Computed values

r2SCAN+U run on NaMn2O4 (P2/m) finished: formation energy = -1.97 eV/atom
PBEsol run on Mg3BN3 (P63/mmc) finished: volume = 12.4 Å³/atom; vs expt.: volume 12.46 Å³/atom (diffraction)
r2SCAN+rVV10 run on Ag2BaGeTe4 (I222) finished: density = 6.08 g/cm³, energy above competing phases = 16 meV/atom, cohesive energy = 3.42 eV/atom, states at Fermi level = 0.05 per eV per atom
r2SCAN+rVV10 run on BaSn3S4 (Pm) finished: net magnetic moment = 0.00 μB/atom
r²SCAN run on CeScMn4 (I-4m2) finished: spin polarisation of a current along its best direction = 0.0 %, largest altermagnetic splitting = 0.00 eV, mean altermagnetic splitting = 0.000 eV
r²SCAN run on FeNiAs (P4/nmm) finished: net magnetic moment = 0.00 μB/atom
HSE06 run on ZrPCl (Pmmn) finished: calculated band gap = 0.75 eV
r²SCAN run on CuAsO4 (C2/c) finished: formation energy = -0.96 eV/atom
r2SCAN+U run on SrNi3O6 (C2/m) finished: largest atomic moment = 1.66 μB, magnetisation = 0.00 T, lead of parallel spins over the best other order = -5 meV per magnetic atom
PBE run on KSnF5 (Cmcm) finished: net magnetic moment = 0.00 μB/atom
r2SCAN+U run on Tl7Fe2F11 (C2/m) finished: formation energy = -2.09 eV/atom
r2SCAN+D4 run on TeSe2 (P-3m1) finished: formation energy = 0.01 eV/atom
PBE run on CuTaMo2S6 (P63/mcm) finished: formation energy = -0.83 eV/atom
r2SCAN+U run on low-temperature clinopyroxene LiVSi2O6 finished: largest atomic moment = 1.50 μB, magnetisation = 0.00 T, lead of parallel spins over the best other order = -16 meV per magnetic atom
PBE run on MnPdF6 (R-3) finished: density = 4.26 g/cm³, energy above competing phases = -37 meV/atom, cohesive energy = 3.71 eV/atom
r²SCAN run on beryllium polyphosphate (P6/mcc) finished: electronic permittivity by r2SCAN = 1.86
r2SCAN+rVV10 run on Sc2Se3 (Fddd) finished: formation energy = -1.98 eV/atom
r²SCAN run on UPt2GaSi (P4/nmm) finished: largest atomic moment = 2.43 μB, magnetisation = 0.00 T, size of the spin polarisation at Fermi level = 0.0 %, lead of parallel spins over the best other order = -16.5 meV per magnetic atom
r2SCAN+rVV10 run on Tl2AuPTe4 (I-42m) finished: volume = 30.1 Å³/atom
HSE06 with spin-orbit coupling run on PbAl2Te4 (P4/nbm) finished: excess of the least direct gap over the band gap by HSE06 with spin-orbit coupling = 0.24 eV, narrowing of HSE06's band gap by spin-orbit coupling = 0.27 eV
r2SCAN+U run on double perovskite barium manganese tungstate finished: volume = 13.9 Å³/atom
r2SCAN+U+rVV10 run on La2MnGaO6 (P21/c) finished: density = 6.96 g/cm³, energy above competing phases = 5 meV/atom
r²SCAN run on BaCdAsF (P4/nmm) finished: volume = 23.4 Å³/atom
r²SCAN run on K3AuO2 (Ibam) finished: density = 4.70 g/cm³, cohesive energy = 3.06 eV/atom
r²SCAN run on SrCa2WO6 (R3) finished: net magnetic moment = 0.00 μB/atom
r2SCAN with independent particles and G0W0's gap run on germanium diphosphide (Pbam), gap: G0W0, wavelength: 589, thickness: 500 finished: spread of the onset of absorption between polarisations = 0.35 eV, absorption coefficient at 589 nm = 0.30 per μm, limiting solar efficiency of a film 500 nm thick = 15.3 %, electronic permittivity by independent particles = 8.76
r²SCAN run on V3BN (Cmcm) finished: net magnetic moment = 0.03 μB/atom
r²SCAN run on Co2PdInSe4 (P-42m) finished: net magnetic moment = 0.00 μB/atom
r2SCAN+D4 run on (N3S4)(Br3) (Cmcm) finished: density = 2.67 g/cm³, energy above competing phases = 347 meV/atom
PBE run on Li2ZnGe (P6_3/mmc) finished: net magnetic moment = 0.00 μB/atom
r2SCAN+U run on SrPbV2O6 (I4mm) finished: calculated least direct gap = 1.41 eV
r2SCAN+rVV10 run on YCr2Si2 (I4/mmm) finished: density = 4.92 g/cm³, energy above competing phases = -76 meV/atom, cohesive energy = 4.87 eV/atom, states at Fermi level = 0.43 per eV per atom